* dicesium pentasulfide (C2/m, #12): hybrid DFT (HSE06) calculated band gap 2.19 eV
* ZrSn3S5Te3 (P3m1), at 0.5 GPa: r²SCAN+D3(BJ) calculated band gap 0.00 eV
* PbZn2S3 (P3m1): DD-PBE0 calculated band gap 1.75 eV
* ordered GeS₀.₅Te₁.₅ (P3̄m1, #164), on the lattice of Hf2STe3: hybrid DFT (HSE06) calculated band gap 0.00 eV
* UWB4 (Cmmm), +2% biaxial strain in the (001) plane: DFT (PBEsol) calculated band gap 0.00 eV
* Cl1 Eu1 F1 (P4/nmm, #129), +2% uniaxial strain along [001], other dimensions held: hybrid DFT (HSE06) calculated band gap 2.69 eV
* Al3 Fe2 Ni1 (P4/mmm, #123): HLE17 calculated band gap 0.00 eV
* S6 Se4 Ta1 Ti4 (P3m1, #156), on the lattice of TaSn4S6Se4: hybrid DFT (HSE06) calculated band gap 0.00 eV
* Al1 Co2 Si1 (Fm3̄m, #225), spins ferromagnetic: GW (G0W0 from PBE) calculated band gap 0.00 eV
* Cd1 Ge1 Li2 Se3 Te1 (Cm, #8): TASK calculated band gap 2.05 eV
* MgSb2O6 (P-421m): hybrid DFT (HSE06) calculated band gap 1.77 eV [experimental value: MgSb2O6 (P42/mnm): optical gap = 4.05 eV (the middle of three measurements from 3.86 to 4.3 eV, at an unstated temperature)]
* C₃H₃BrN₂S₃ (P2₁/m, #11): rVV10 calculated band gap 1.38 eV
* NaGeBiTe3 (P3m1): hybrid DFT (HSE06) calculated band gap 1.36 eV
* Ag1 Cu2 Pt1 (P2/m, #10): HSE12s calculated band gap 0.00 eV
* Br22 C10 (P1̄, #2), -0.8% biaxial strain in the (100) plane: HSEsol calculated band gap 0.00 eV
* Co2 In1 Mn1 N1 (P4/mmm, #123), +1.6% uniaxial strain along [001], other dimensions held: DFT (r2SCAN) calculated band gap 0.00 eV
* K1 Li1 Mn1 O2 (C2/m, #12), spins alternating (010) planes: TASK calculated band gap 2.60 eV
* Cs1 La1 O6 Pb2 (P4/mmm, #123): vdW-DF-cx calculated band gap 0.00 eV
* A15 Zr₃Au (Pm3̄n, #223), +3% biaxial strain in the (111) plane, other dimensions held: DFT (r2SCAN) calculated band gap 0.00 eV [experimental value: unstrained Zr3Au (Pm-3n): band gap = 0 eV (a metal, no gap)]
* Pb1 Te2 Zn1 (R3m, #160): evGW0@r²SCAN calculated band gap 1.24 eV
* Al2 Ca3 S5 Se1 (R3, #146): r²SCANh calculated band gap 3.18 eV
* Al2 Ga2 Lu1 (I4/mmm, #139), +1% biaxial strain in the (001) plane: hybrid DFT (HSE06) calculated band gap 0.00 eV
* Bi3SbS2Te4 (R3m), -1.2% biaxial strain in the (0001) plane: MGGAC calculated band gap 1.19 eV
* In3 Ru1 (P4₂/mnm, #136): EV93 calculated band gap 0.32 eV
* Be1 Cd3 Se2 Te2 (Pmm2, #25): hybrid DFT (HSE06) calculated band gap 1.60 eV
* C₁₆H₄Cl₄N₄ (P1̄, #2): CAM-B3LYP+SOC calculated band gap 4.92 eV
* F4 Tl2 Zn1 (I4/mmm, #139): HSEsol calculated band gap 4.77 eV
* C16H11IO (P1): HSE06+D3 calculated band gap 3.02 eV
* C₆H₁₀Cl₄N₄Pt (P1̄, #2): r²SCAN+D3(BJ) calculated band gap 2.57 eV
* NiAs-type molybdenum mononitride (P6₃/mmc, #194), +3.6% shear strain between [11-20] and [1-100]: optB88-vdW calculated band gap 0.00 eV [experimental value: unstrained MoN (hexagonal, ordered, P63mc): band gap = 0 eV (a metal, no gap)]
* Se1 Si1 W1 (P4/nmm, #129): HSEsol calculated band gap 0.00 eV
* Hg3 Se2 Te1 (P31m, #157): revM06 (remark: doubtful: the run may have ended in a false, metastable or unconverged electronic or spin state) calculated band gap 0.70 eV